Calculated properties

With optPBE-vdW, we obtain for BaIn<sub>2</sub>AgZn (#107) (remark: without LO-TO splitting) an ω<sub>max</sub>(Γ) of 145 cm-1.

With PBEsol, we obtain for cubic Cs<sub>2</sub>HfBr<sub>6</sub> (remark: without LO-TO splitting) an ω<sub>max</sub>(Γ) of 199 cm-1.

Calculations on BaCdCu2Zn (I-4m2) (on the lattice of BaCdAu2Zn) with HSE06 (remark: without LO-TO splitting) yield an ω<sub>max</sub>(Γ) of 119 cm-1.

Calculations on Ca<sub>2</sub>Pd<sub>3</sub>Ga (#166) with r2SCAN (remark: without LO-TO splitting) yield an ω<sub>max</sub>(Γ) of 236 cm-1.

With LDA, we obtain for hexagonal diamond Si (P63/mmc) (-0.75% biaxial strain in the (0001) plane) (remark: without LO-TO splitting) an ω<sub>max</sub>(Γ) of 515 cm-1. As measured, unstrained Si (4-layer polytype, P63/mmc) has a highest zone-centre phonon of 516 cm⁻¹ (powder, Raman at room temperature).

With PBEsol, we obtain for Sc<sub>2</sub>AuO<sub>2</sub> (#139) (remark: without LO-TO splitting) an ω<sub>max</sub>(Γ) of 593 cm-1.

Calculations on Sc<sub>4</sub>InAlN<sub>6</sub> (#38) with PBEsol (remark: without LO-TO splitting) yield an ω<sub>max</sub>(Γ) of 626 cm-1.

Calculations on V<sub>5</sub>Ru (#65) (+0.75% biaxial strain parallel to (100)) with PBEsol (remark: without LO-TO splitting) yield an ω<sub>max</sub>(Γ) of 302 cm-1.

With PBEsol, we obtain for Au<sub>2</sub>HgGeTe<sub>4</sub> (#121) (remark: without LO-TO splitting) an ω<sub>max</sub>(Γ) of 202 cm-1.

Calculations on 3R-TaSe<sub>2</sub> (#160) (sheared by +4.5% between the [1-100] and [11-20] axes) with HSE06+D3(BJ) (remark: without LO-TO splitting) yield an ω<sub>max</sub>(Γ) of 269 cm-1.

With SOGGA, we obtain for TiTaNbAl (#216) (in the TiTaMoAl lattice) (remark: without LO-TO splitting) an ω<sub>max</sub>(Γ) of 337 cm-1.

Calculations on Cu<sub>3</sub>Sn (#194) (sheared by +0.75% between the [1-100] and [11-20] axes) with PET-OMAD-S (machine-learned potential) (remark: without LO-TO splitting) yield an ω<sub>max</sub>(Γ) of 217 cm-1.

Calculations on YAgSeS (#156) (+1% biaxial strain parallel to (0001)) with PBEsol (remark: without LO-TO splitting) yield an ω<sub>max</sub>(Γ) of 319 cm-1.

Calculations on VCu3 (Fm-3m) with PBEsol (remark: without LO-TO splitting) yield an ω<sub>max</sub>(Γ) of 264 cm-1.

Calculations on Nb<sub>3</sub>WC<sub>2</sub>N<sub>2</sub> (#25) with PET-OMat-S (machine-learned potential) (remark: without LO-TO splitting) yield an ω<sub>max</sub>(Γ) of 697 cm-1.

Calculations on LiCaCoH<sub>6</sub> (#216) with r2SCAN (remark: without LO-TO splitting) yield an ω<sub>max</sub>(Γ) of 1906 cm-1.